Computed values

Ti3Sn (space group Pm-3m), Zn substituting for Sn, 25% Zn
functional: r2SCAN meta-GGA
a: 4.115 angstrom
doped-site bond distance d_avg, averaged over the 12 nearest neighbours: 2.872 angstrom
lattice volume change on a per-atom basis: -2.816 %

orthorhombic divanadium phosphide (space group Pnma), hafnium substitutional on vanadium (Hf_V) (13-fold site), 1 out of 16
functional: r2SCAN meta-GGA
a: 6.192 angstrom
b lattice parameter: 3.295 angstrom
c-axis length: 7.556 angstrom
doped-site bond distance d_avg, averaged over the 13 nearest neighbours: 2.807 angstrom
lattice volume change on a per-atom basis: 2.432 %

rhombohedral IrCo2NiAl4 (space group R-3m), germanium substitutional on aluminum (Ge_Al) (next to 6 Al, 4 Co, 3 Ir and 1 Ni), 1 out of 16
functional: DFT (PBEsol)
a: 4.087 angstrom
c-axis length: 20.02 angstrom
doped-site bond distance d_avg, averaged over the 14 nearest neighbours: 2.683 angstrom
lattice volume change on a per-atom basis: 0.187 %

rhombohedral K3AuSe2 (space group R-3c)
functional: r2SCAN meta-GGA
a: 8.922 angstrom
c-axis length: 18.21 angstrom
measured: a = 8.903, c = 18.09 Å (diffraction)

cubic HfMn4Ga (space group F-43m), germanium substitutional on gallium (Ge_Ga), 1 out of 4
functional: r2SCAN meta-GGA
remark: doubtful: the cells may be in different spin or electronic states, so their differences needn't come from the stated change
a: 6.986 angstrom
doped-site bond distance d_avg, averaged over the 16 nearest neighbours: 2.932 angstrom
lattice volume change on a per-atom basis: 8.506 %

tetragonal Na6S2O9 (space group I4/mmm)
functional: HSE06 hybrid DFT
a: 6.827 angstrom
c-axis length: 9.655 angstrom

monoclinic Cu2SnTe3 (space group Cm), platinum substitutional on tin (Pt_Sn), 1 out of 5
functional: r2SCAN meta-GGA
a: 7.449 angstrom
b lattice parameter: 12.82 angstrom
c-axis length: 4.323 angstrom
doped-site bond distance d_avg, averaged over the 4 nearest neighbours: 2.603 angstrom
lattice volume change on a per-atom basis: -2.538 %

tetragonal HfCoGe (space group P4/nmm)
functional: r2SCAN meta-GGA
a: 3.786 angstrom
c-axis length: 6.354 angstrom

TaPd2Cu (space group I4/mmm)
functional: r2SCAN meta-GGA
a: 3.866 angstrom
c-axis length: 7.768 angstrom

monoclinic In3Al2AsSb4 (space group C2)
functional: r2SCAN meta-GGA
a: 14.02 angstrom
b lattice parameter: 6.304 angstrom
c-axis length: 9.947 angstrom

triclinic niobia (space group P-1), gallium substitutional on niobium (Ga_Nb), 1 out of 8
functional: r2SCAN meta-GGA
a: 3.807 angstrom
b lattice parameter: 3.952 angstrom
c-axis length: 6.715 angstrom
doped-site bond distance d_avg, averaged over the 6 nearest neighbours: 1.974 angstrom
lattice volume change on a per-atom basis: -1.282 %

monoclinic H2MnPCO6 (space group C2/m), arsenic substitutional on phosphorus (As_P), 1 out of 4
functional: r2SCAN meta-GGA
a: 5.996 angstrom
b lattice parameter: 15.02 angstrom
c-axis length: 5.567 angstrom
doped-site bond distance d_avg, averaged over the 4 nearest neighbours: 1.690 angstrom
lattice volume change on a per-atom basis: 1.386 %

rhombohedral Mg3ZrCu4 (space group R-3m), scandium substitutional on zirconium (Sc_Zr), 1 out of 4
functional: r2SCAN meta-GGA
a: 4.462 angstrom
c-axis length: 21.90 angstrom
doped-site bond distance d_avg, averaged over the 8 nearest neighbours: 2.737 angstrom
lattice volume change on a per-atom basis: -0.124 %

triclinic BaAgF5 (space group P-1)
functional: r2SCAN meta-GGA
a: 4.357 angstrom
b lattice parameter: 6.838 angstrom
c-axis length: 7.680 angstrom

AgAlO2 (space group P63/mmc), Sb substituting for Ag, 1 in 8
functional: r2SCAN meta-GGA
a: 2.878 angstrom
c-axis length: 12.42 angstrom
doped-site bond distance d_avg, averaged over the 2 nearest neighbours: 2.198 angstrom
lattice volume change on a per-atom basis: 1.133 %

Zn2VO4 (space group Imma), In substituting for Zn (6-fold site), 1 in 8
functional: r2SCAN meta-GGA
a: 5.971 angstrom
b lattice parameter: 5.832 angstrom
c-axis length: 8.657 angstrom
doped-site bond distance d_avg, averaged over the 6 nearest neighbours: 2.141 angstrom
lattice volume change on a per-atom basis: 1.981 %

cubic TaMnCoAl (space group F-43m)
functional: r2SCAN meta-GGA
a: 5.898 angstrom
density: 10.42 g/cc
average nearest-neighbor distance: 2.554 angstrom
average distance from Al to its 8 nearest neighbors: 2.554 angstrom

RuIr3Si2 (space group Pmc21), Ni substituting for Si (10-fold site), 12.5% Ni
functional: r2SCAN meta-GGA
a: 3.998 angstrom
b lattice parameter: 7.571 angstrom
c-axis length: 5.263 angstrom
doped-site bond distance d_avg, averaged over the 10 nearest neighbours: 2.607 angstrom
lattice volume change on a per-atom basis: -0.390 %

tetragonal Au4Cu3 (space group I4/mmm)
functional: r2SCAN meta-GGA
a: 2.948 angstrom
c-axis length: 24.11 angstrom
density: 15.51 g/cc
average nearest-neighbor distance: 2.603 angstrom
minimum nearest-neighbour distance: 2.467 angstrom

monoclinic In5P2As2Sb (space group Cm), magnesium substitutional on indium (Mg_In) (next to 2 As and 2 P), 1 out of 15
functional: r2SCAN meta-GGA
a: 14.38 angstrom
b lattice parameter: 4.267 angstrom
c-axis length: 10.60 angstrom
doped-site bond distance d_avg, averaged over the 4 nearest neighbours: 2.585 angstrom
lattice volume change on a per-atom basis: -0.560 %

monoclinic Zn6S2Se3Te (space group Cm), bromine substitutional on selenium (Br_Se) (site 2 of 3), 1 out of 9
functional: r2SCAN meta-GGA
a: 13.28 angstrom
b lattice parameter: 4.046 angstrom
c-axis length: 11.33 angstrom
doped-site bond distance d_avg, averaged over the 4 nearest neighbours: 2.691 angstrom
lattice volume change on a per-atom basis: 2.124 %

stannite Cu2HgGeS4 (space group I-42m), boron substitutional on mercury (B_Hg), 1 out of 4
functional: r2SCAN meta-GGA
a: 5.404 angstrom
c-axis length: 10.48 angstrom
doped-site bond distance d_avg, averaged over the 4 nearest neighbours: 1.982 angstrom
lattice volume change on a per-atom basis: -3.938 %

monoclinic SrGeN2 (space group P21/c)
functional: HSE06 hybrid DFT
a: 5.978 angstrom
b lattice parameter: 7.758 angstrom
c-axis length: 5.619 angstrom
density: 5.147 g/cc
average nearest-neighbor distance: 2.015 angstrom
interaxial angle β in the conventional cell: 111.2 degrees

orthorhombic NbW3S6Se2 (space group Imm2), molybdenum substitutional on tungsten (Mo_W) (next to 6 S), 1 out of 6
functional: r2SCAN+D3(BJ)
a: 3.247 angstrom
b lattice parameter: 24.83 angstrom
c-axis length: 5.621 angstrom
doped-site bond distance d_avg, averaged over the 6 nearest neighbours: 2.417 angstrom
lattice volume change on a per-atom basis: -0.080 %